[GGA-PBE] InGaAs2 in P3m1, (11-20) surface, 10.3 Å film: calculated min. direct gap = 0.960 eV [measured: Ga0.5In0.5As (alloy, F-43m): band gap 0.72 eV (polycrystal, 300 K, direct, n = 5e16 to 2.5e18 cm-3, photoconductivity)]
[HSE06@PBE] Be3MgO4 in P3m1: calculated min. direct gap = 6.445 eV
[PBE0@PBE] ZnP2O6 in C2/c, (001) surface, 7.1 Å film: calculated min. direct gap = 4.646 eV
[HSE] (010) HfPbS3 surface in Pnma, film thickness 5.7 Å: calculated min. direct gap = 2.655 eV
[DFT-LDA] 1T-HfS2 in P-3m1, 2D sheet, 2L: calculated min. direct gap = 1.840 eV
[r²SCAN+D3(BJ)] GaTeCl in Pnnm, 2D sheet, 3L: calculated min. direct gap = 2.748 eV
[SCAN] KTlCl2 in P-3m1: calculated min. direct gap = 4.085 eV
[HSE06@PBE] (11-20) ZnMgSSe surface in P3m1, film thickness 6.1 Å: calculated min. direct gap = 3.644 eV
[HSE06@PBE] rock-salt CsCl in Fm-3m, (001) surface, 6.9 Å film: calculated min. direct gap = 5.897 eV [measured: bulk CsCl (Pm-3m): band gap 8.2 eV]
[HSE06@PBE] PdK2O2 in Immm: calculated min. direct gap = 3.315 eV
[GGA-PBEsol] (110) chalcopyrite InCuTe2 surface, film thickness 6.6 Å: calculated min. direct gap = 0.702 eV [measured: bulk InCuTe2 (chalcopyrite, I-42d): band gap 0.95 eV (298 K)]
[DFT-LDA] 1T-SnSe2 in P-3m1, 2D sheet, 2L: calculated min. direct gap = 0.788 eV [measured: bulk SnSe2 (P-3m1): smallest direct gap 1.62 eV (optical measurement)]
[HSE06@PBE] Bi2SSeTe in R3m, 2D sheet, 3L: calculated min. direct gap = 0.511 eV
[HSE03] (110) chalcopyrite InCuS2 surface in I-42d, film thickness 9.7 Å: calculated min. direct gap = 1.496 eV [measured: bulk InCuS2 (chalcopyrite, I-42d): band gap 1.5 eV]
[GGA-PBEsol] (11-20) ScLiS2 surface in R-3m, film thickness 3.7 Å: calculated min. direct gap = 2.863 eV
[GGA-PBEsol] (110) NaCl-type NaH surface, film thickness 11.9 Å: calculated min. direct gap = 3.395 eV